| Crystal | Symmetry | System | Method | Remark | Result | measured |
|---|---|---|---|---|---|---|
| alpha-beryllia | - | ε_biax = +2% in the (10-10) plane, all other strains zero | r2SCAN+D3(BJ) | - | calculated energy band gap 8.17 eV | unstrained BeO (wurtzite, P63mc): band gap 10.6 eV |
| AlInWO6 | P312 | ε_biax = +2% in the (10-10) plane, all other strains zero | r2SCAN+D3(BJ) | - | mean electronic dielectric constant ε∞ 5.341; orientationally averaged refractive index in the long-wavelength limit 2.311 | - |
| FeNi3S4 | P-43m | - | r2SCAN+rVV10 | doubtful | cell volume per atom 16.7 A^3/atom | - |
| GaAl2BP4 | P3m1 | (0001) in-plane biaxial strain of +1% | SevenNet-0+D3(BJ) (machine-learned potential) | - | cell volume per atom 18.0 A^3/atom | - |
| ordered Hf0.5Ti1.5NbN3 | P312 | at the lattice parameters of HfNb2Mo3N6 | r2SCAN-L | - | DOS within ~0.4 eV of EF 0.531 states/eV per atom | - |
| Sr3NF3 | Pm-3m | - | WC | - | calculated direct band gap 1.224 eV | - |
| ordered Hg0.2Zn0.8S | I-4 | (001) in-plane biaxial strain of +1.6% | r2SCAN+SOC | - | E_strained − E_unstrained 2.647 meV/atom; mean in-plane stress (negative in compression) 1.268 GPa | - |
| RuRh4Al5 | P4/mmm | - | SOGGA | - | DOS within ~0.2 eV of EF 0.234 states/eV per atom | - |
| Ag3SbTe4 | C2/m | - | HSE | - | cell volume per atom 26.8 A^3/atom | - |
| Ta2V3W | R-3m | - | GGA-PBEsol | - | min. optical phonon freq. at Γ (imag. as negative) 138.3 cm^-1; phonon-induced electrical resistivity parallel to the basal plane at 300 K 17.38 μΩ·cm; 300 K lattice-scattering resistivity along c 13.17 μΩ·cm; EPC constant λ 0.166; mean free path of electrons at 300 K 16.32 nm | - |
| ordered Zr0.75Ti0.25S2 | R-3m | - | r²SCAN | - | calculated direct band gap 0.801 eV | - |
| MgZrN2 | R-3m | +1% biaxial strain in the (0001) plane | r²SCAN | - | E_strained − E_unstrained 3.504 meV/atom; mean in-plane stress (negative in compression) 5.065 GPa | - |
| zinc-blende aluminum arsenide | F-43m | (111) in-plane biaxial strain of -2% | GGA-PBEsol | - | min. optical phonon freq. at Γ (imag. as negative) 362.2 cm^-1; mean electronic dielectric constant ε∞ 9.424; orientationally averaged refractive index in the long-wavelength limit 3.070; birefringence (ne − no) 0.042 | unstrained AlAs (F-43m): refractive index 2.95 (at 850 nm); unstrained AlAs (zincblende, F-43m): electronic permittivity 8.48 |
| K3GeSe3 | C2/m | (010) in-plane biaxial strain of -2.4% | DFT-LDA | - | cell volume per atom 28.2 A^3/atom | - |
| HfVS2Se2 | P2/m | - | HSE06+D3(BJ) | - | cell volume per atom 20.2 A^3/atom | - |
| SrBa2Br5Cl | Cm | - | PET-OMAD-S (machine-learned potential) | - | shear modulus (VRH average) 9.17 GPa; Young's modulus (Voigt–Reuss–Hill average) 24.86 GPa; VRH Poisson's ratio 0.356; speed of sound (longitudinal, polycrystalline) 3.103 km s⁻¹; speed of sound (shear waves, polycrystal) 1.467 km s⁻¹; Debye temperature from elastic wave velocities 150.9 K | - |